First-principles data

revTPSS gives a (110) film of InAs (about 9 Å thick, with Sb for the outermost As) an ionisation energy of 4.5 eV.
r²SCAN+D3(BJ) predicts that beta-gallium selenide has an average volume per atom of 25 Å³/atom. In the lab, it shows a volume of 24.24 Å³/atom (diffraction).
rVV10 predicts that a 2D sheet of β-magnesium chloride [P-3m1] (number of layers: 2) has an ionisation energy of 8.3 eV.
hybrid DFT (HSE06) gives the (1 1 0) zinc selenide surface (16.2-Å-thick slab) an ionisation energy of 6.3 eV. As measured, it has an ionisation energy of 6.82 eV ((110) face).
DFT (LDA) gives NiAg₂Al₃ [P4/mmm] an electronic DOS in a window of about ±0.2 eV centered on the Fermi energy of 0.303 states/eV per atom.
DFT (LDA) predicts that Ge₆SiC₃ [Cm] has an electronic DOS in a window of about ±0.4 eV centered on the Fermi energy of 0.081 states/eV per atom and an alloy formation enthalpy from the Cm parent compounds Ge₃Si₂ and Ge₃C₂ of -10.68 meV per atom.
vdW-DF-cx predicts that a neutral oxygen-site vacancy (VO) (site 1 of 2) in sodium lanthanum tungstate [C2] (24-atom supercell, referenced to the pure elements) (remark: doubtful: it includes the strain energy of another functional's geometry) has a defect formation enthalpy ΔHf of 5.8 eV.
r²SCAN+D4 gives SeS₃ [Im-3m] an average volume per atom of 18 Å³/atom.
DFT-PBEsol gives an antimony atom occupying a germanium lattice site (SbGe) (site 1 of 2) in germanium diselenide [Fdd2] (dopant: Sb, 16.7%) a total magnetic moment per cell of 1 Bohr magnetons and a highest spin moment of any atom of 0.159 Bohr magnetons.
DFT-PBEsol gives a 2D sheet of TiSnS₂Se₂ a unit-cell edge length a of 3.510 Å, a cell length b of 6.398 Å, a mean NN distance of 2.513 Å, a vertical distance between the top and bottom atoms of 3.243 Å and an average distance from Sn to its 6 nearest neighbors of 2.646 Å.
DFT (r2SCAN) gives a germanium atom occupying a silicon lattice site (GeSi) (site 4 of 5) in Co₄NiSi₁₀ [C2/m] (1 of 30 replaced) an electronic DOS in a window of about ±0.4 eV centered on the Fermi energy of 0.257 states/eV per atom.
MACE-MPA-0 (machine-learned potential) predicts that CaMgRh₄O₈ [F-43m] has an average volume per atom of 12 Å³/atom.
DFT (r2SCAN) gives NbWMo2S8 [Pmm2] a calculated bandgap energy of 0.0 eV.
DFT-PBE predicts that the (10-10) surface of CoCu [P-3m1] (4.3 Å film) (remark: doubtful: it includes the strain energy of another functional's geometry) has an E_surf of 2.3 J/m².
WC gives the (1 0 0) lutetium nickel borocarbide surface [I4/mmm] (6.8-Å-thick slab) an electronic DOS in a window of about ±0.2 eV centered on the Fermi energy of 0.467 states/eV per atom.
PBE+D3(BJ) predicts that a neutral B vacancy in CsBC7 [Amm2] (36-atom cell) has a total magnetic moment per cell of 1 Bohr magnetons and a highest spin moment of any atom of 0.220 Bohr magnetons.
DFT (LDA) gives the (11-20) surface of PtAs [P63/mmc] (7.8 Å film) (remark: doubtful) an electronic DOS in a window of about ±0.4 eV centered on the Fermi energy of 0.377 states/eV per atom.
MACE-MPA-0 (machine-learned potential) gives a neutral gallium-site vacancy (VGa) in GaBAs₂ [R3m] (28-atom supercell, referenced to the pure elements) a defect formation enthalpy ΔHf of 1.0 eV.
MACE-MPA-0 (machine-learned potential) gives RuPdZnPb [P4mm] a c44 of 29.81 GPa, a Poisson's ratio (Voigt–Reuss–Hill average) of 0.386, a longitudinal sound velocity vl (polycrystalline) of 3.525 km/s, a polycrystalline transverse sound velocity of 1.517 km/s and a Debye characteristic temperature from elastic data of 198.9 K.
DFT-PBEsol predicts that neutral antisite gallium on the aluminum sublattice (GaAl) in Ga₅AlN₃P₃ [P3m1] (cell size N_atoms = 48) has a mean outward relaxation of the nearest neighbours around the defect of 0.052 Å and a maximum host-atom displacement Δr_max of 0.053 Å.
AM05 gives a neutral Li-on-Nb antisite (site 1 of 2) in NaLiNb2O6 [R3] (40-atom cell) a calculated largest energy gap near the Fermi level of 2.935 eV and a calculated highest occupied to lowest unoccupied eigenvalue gap of 0.000 eV.
DFT-PBEsol predicts that YSc₄AlN₆ [Pm] has an average volume per atom of 11 Å³/atom.
DFT (r2SCAN) gives a neutral phosphorus-site vacancy (VP) (site 2 of 2) in Ga₄P₃As [Amm2] (cell size N_atoms = 32) a mean outward relaxation of the nearest neighbours around the defect of -0.116 Å and a maximum host-atom displacement Δr_max of 0.451 Å.
DFT-PBEsol predicts that a nitrogen atom occupying an oxygen lattice site (NO) (site 1 of 3) in PZT 50/50 [I4mm] (dopant: N, 16.7%) (remark: doubtful: the cells may differ in a second way, such as a distortion that only some of them made, so their differences needn't come from the stated change) has a unit-cell edge length a of 5.818 Å, a unit-cell parameter c of 8.017 Å and a mean dopant–neighbour distance over the 2 closest atoms of 2.134 Å.